Simulation summary

We ran PET-OMat-S (machine-learned potential) on moissanite-6H (SiC) and found that its cell volume per atom is 10.5 A^3/atom. In the lab, it shows a volume of 10.36 Å³/atom (6-layer polytype, diffraction).

When MnSnTa$_2$O$_8$ (C2/m) (opposite spins on successive (110) layers) is calculated with DFT (PBEsol), the cell volume per atom is 14.4 A^3/atom.

We ran PET-OMAD-S (machine-learned potential) on CO2 (Ima2) and found that its cell volume per atom is 9.2 A^3/atom. In experiments on CO2 (Pa-3), the volume is 14.82 Å³/atom (150 K, diffraction).

We ran PBE+D3(BJ) on Ba$_3$ZnP$_2$S (P4/mmm) and found that its cell volume per atom is 32.6 A^3/atom.

We ran DFT-LDA on BN (P-6m2) and found that its cell volume per atom is 8.5 A^3/atom. Measurements on BN (F-43m) find a volume of 5.91 Å³/atom (diffraction).

When KLaRu$_2$O$_6$ (I-42m) (under biaxial strain of -1.5% in the (001) plane) is calculated with DFT (PBEsol), the cell volume per atom is 11.7 A^3/atom.

We ran MACE-MPA-0 (machine-learned potential) on InVO4 (I41/a) (+1.5% uniaxial strain along [110]) and found that its cell volume per atom is 11.5 A^3/atom. When unstrained InVO4 (Cmcm) is measured, the volume is 13.53 Å³/atom (diffraction).

We ran rev-vdW-DF2 on B1 YN and found that its cell volume per atom is 14.6 A^3/atom. Experimentally, it has a volume of 14.50 Å³/atom (diffraction).